Calculated properties

Compound, Space group, System, Theory, Remark, Result, measured
AuGeLa, P6_3mc, -, LDA (VWN), doubtful, density of states N(E) averaged over approximately E_F ± 0.2 eV 0.174 states/eV per atom, -
rock-salt NZr, Fm-3m, -2.25% biaxial (001) strain at constant perpendicular cell length, r²SCAN, -, ρλ figure of merit for basal-plane transport 6.366 10⁻¹⁶ Ω m²; (ρλ)_c 6.608 10⁻¹⁶ Ω m²; strain energy per atom 28.05 meV per atom; average of the two in-plane principal stresses (tension taken as positive) -17.55 GPa, -
L12 AuCu3, Pm-3m, at 12 GPa, LDA, doubtful, average electron speed at the Fermi level 8.496 10⁵ m/s, -
ceria (CeO2), -, under uniaxial strain of -2% in the [111] direction, SevenNet-0 (machine-learned potential), -, cell volume per atom 13.5 Å^3/atom, unstrained CeO2 (Fm-3m): volume 13.20 Å³/atom (diffraction)
PdRh3, Pm-3m, -, r²SCAN, doubtful: it includes the strain energy of another functional's geometry, mixing energy relative to Pd and Rh in the Fm-3m structure 100.8 meV per atom, -
HfNi4Sn4Ti3, P-43m, -, SCAN, doubtful: it includes the strain energy of another functional's geometry, enthalpy of formation -0.68 eV/atom, -
In3La, Pm-3m, under uniaxial strain of +3% in the [110] direction, GGA-PBEsol, -, density of states N(E) averaged over approximately E_F ± 0.2 eV 0.524 states/eV per atom; polarization-averaged intraband plasma energy 5.662 eV; direction-averaged resistivity scaling figure of merit (ρ_0λ) 12.66 10⁻¹⁶ Ω m²; strain energy per atom 6.028 meV per atom; tension-positive uniaxial stress 2.297 GPa, -
hexagonal B2Re, -, "[0001] axis strained by +1%, remaining dimensions unchanged", GGA-PBEsol, -, phonon-limited in-plane resistivity ρ_ab at 300 K 12.67 μΩ cm; c-axis ρ_e-ph at 300 K 2.985 μΩ cm; λ_e-ph 0.226; 300 K electron mean free path 17.19 nm, -
MoSi2Zr, R-3m, -, r²SCAN, -, C13 124.8 GPa; C33 179.1 GPa; C44 98.14 GPa; polarization-averaged intraband plasma energy 3.730 eV; in-plane Drude plasma frequency 4.228 eV; c-axis Drude plasma frequency 2.445 eV, -
Cu2La, P6/mmm, under uniaxial strain of +1.6% in the [0001] direction, GGA-PBE, -, density of states N(E) averaged over approximately E_F ± 0.2 eV 0.602 states/eV per atom; average electron speed at the Fermi level 5.465 10⁵ m/s; strain energy per atom 0.941 meV per atom; tension-positive uniaxial stress 0.834 GPa, -
PtSiTi, F-43m, -, PET-OMAD-S (machine-learned potential), -, B_0 179 GPa, -
Pt2Si, I4/mmm, -, GGA-PBEsol, -, a 3.930 Å; cell length c 5.943 Å; calculated density 15.13 g/cm^3; avg. NN distance r_NN 2.464 Å, "a = 3.933, c = 5.91 Å (α, ZrH2 type, at 34 at.% Si), density 15.196 g/cm³ (α, ZrH2 type, at 34 at.% Si, X-ray density)"
MoW7, Pm-3, -, GGA-PBEsol, -, a 5.028 Å; calculated density 18.07 g/cm^3; avg. NN distance r_NN 2.588 Å, -
Ba2BeN2, I4/mmm, -, HSE06@PBE, -, calculated minimum vertical band gap 1.749 eV, -
Al2C2Sn, P-3m1, -, revPBE, -, density of states N(E) averaged over approximately E_F ± 0.2 eV 0.243 states/eV per atom, -
C4MoTaW2, Pmm2, -, SevenNet-0 (machine-learned potential), -, enthalpy of formation -0.14 eV/atom, -
Cs2HfI6, Fm-3m, -, optB88-vdW, -, cell volume per atom 44.4 Å^3/atom, volume 43.46 Å³/atom (diffraction)
GaScN2, R3m, -, PET-OMAD-S (machine-learned potential), -, "lattice thermal conductivity at 300 K, averaged over x, y and z 58.21 W m-1 K-1; phonon thermal conductivity κ_ph in the plane normal to c at 300 K 66.64 W m-1 K-1; phonon thermal conductivity along the c-axis at 300 K 41.35 W m-1 K-1; average κ_L at 300 K (isotopically pure) 60.43 W m-1 K-1", -
MgHgS2, P-4m2, -, GGA-PBEsol, doubtful, "one-third of the trace of the high-frequency dielectric tensor 6.443; lattice thermal conductivity at 300 K, averaged over x, y and z 2.756 W m-1 K-1; phonon thermal conductivity κ_ph in the plane normal to c at 300 K 3.296 W m-1 K-1; phonon thermal conductivity along the c-axis at 300 K 1.676 W m-1 K-1; average κ_L at 300 K (isotopically pure) 2.789 W m-1 K-1; mean long-wavelength refractive index 2.538", -
Al2AsInP2, P3m1, -, GGA-PBEsol, -, C13 41.21 GPa; C33 145.2 GPa; C44 32.53 GPa; Voigt-Reuss-Hill Poisson ratio ν_VRH 0.283; Vickers hardness predicted by an empirical model 5.687 GPa; longitudinal wave speed c_L in a polycrystal 5.794 km/s, -
antifluorite Li2Se, Fm-3m, (001)-plane biaxial strain: +1%, HSE06@PBE, -, calculated minimum vertical band gap 4.316 eV, -
NaI, Fm-3m, at 2 GPa, PET-OMAD-S (machine-learned potential), without LO-TO splitting, highest Γ-point phonon frequency 146 cm-1, "NaI (Fm-3m): highest zone-centre phonon 115 cm⁻¹ (film, far-infrared transmission)"
AlIn2Sb3, Imm2, -, PET-OMAD-S (machine-learned potential), -, elastic Debye temperature θ_D 215.0 K, -
Ge3Sn, P-4m2, -, PET-OMAD-S (machine-learned potential), -, enthalpy of formation 0.04 eV/atom, -
C2PSc2, I4/mmm, -, PET-OMAD-S (machine-learned potential), -, C44 41.00 GPa; Voigt-Reuss-Hill Poisson ratio ν_VRH 0.302; longitudinal wave speed c_L in a polycrystal 7.792 km/s; polycrystalline shear wave velocity 4.152 km/s; elastic Debye temperature θ_D 597.9 K, -
Cd2P2Sr, P-3m1, -, GGA-PBEsol, -, cell volume per atom 23.2 Å^3/atom, -
antiperovskite Ca3OPb, Pm-3m, -, GGA-PBEsol, doubtful, thermodynamic Grüneisen parameter γ_th at 300 K 1.541, -
antifluorite Mg2Si, -, (110)-plane biaxial strain: +0.5%, LDA, doubtful: the gap is so narrow that the bands may be crossed or inverted, calculated minimum vertical band gap 1.906 eV, "unstrained Mg2Si (fluorite, Fm-3m): smallest direct gap 2.1 eV (Γ15 to Γ1 transition, from optical spectra)"
MgMoN2, P6_3/mmc, under an applied pressure of 4 GPa, WC, -, calculated band gap 0.78 eV, -
MoNbTa, P3m1, -, GGA-PBEsol, -, bulk resistivity at room temperature 9.7 μΩ cm, -
C2SiTa, P3m1, -, PET-MAD-S 1.6 (machine-learned potential), without LO-TO splitting, highest Γ-point phonon frequency 836 cm-1, -
Pd, -, -, LDA, doubtful, density of states N(E) averaged over approximately E_F ± 0.4 eV 1.583 states/eV per atom, -